DFT results

Calculations on ScYAlN$_3$ (P3m1, #156) with PBEsol yield a hole mass (harmonic mean over directions) of 2.017 m_e, an elastic constant C11 of 209.3 GPa, an elastic constant C12 of 101.7 GPa, an elastic constant C13 of 94.57 GPa and an elastic constant C33 of 284.6 GPa.

With LDA, we obtain for NaAgSe (P4/nmm, #129) (biaxial ε$_∥$ = +0.75%, (001) plane) a lowest optical phonon at the zone centre (negative if imaginary) of 57.37 cm⁻¹.

Calculations on In$_4$N$_3$P (P$\bar{4}$3m, #215) with PET-OMAD-S (machine-learned potential) yield a lowest optical phonon at the zone centre (negative if imaginary) of 88.23 cm⁻¹.

Calculations on Fe$_2$O$_3$ (R$\bar{3}$c, #167) (biaxial ε$_∥$ = +0.5%, (10$\bar{1}$0) plane) with PBEsol yield a density of states within about 0.2 eV of the Fermi level of 0.748 states/eV per atom, a spin polarisation near the Fermi level of -97.74 %, a largest spin moment on one atom of 0.939 μB, an energy relative to the unstrained cell of -0.370 meV/atom and a mean in-plane stress, positive in tension of 0.465 GPa. When unstrained Fe2O3 (α, corundum, R-3c) is measured, the ordered moment is 5 μB (for Fe).

Calculations on BiGeSbTe4 (I-4m2) with PBEsol yield a theoretical band gap of 0.0 eV. In experiments on BiGeSbTe4 (trigonal, R-3m), the band gap is 0.2 eV.

Calculations on PtNiGe$_2$ (Pmc2$_1$, #26) (uniaxially strained by -1.2% along [010]) with PBEsol yield a volume of 15 Å³ per atom.

With LDA, we obtain for WC-type MoN (P$\bar{6}$m2, #187) a volume of 10 Å³ per atom. Experimentally, MoN (P63mc) has a volume of 10.01 Å³/atom (diffraction).

Calculations on CsCl-type AgMg with r2SCAN yield a bulk modulus of 72 GPa. In the lab, it shows a bulk modulus of 66.2 GPa (beta', single crystal, 250 K, from single-crystal elastic constants).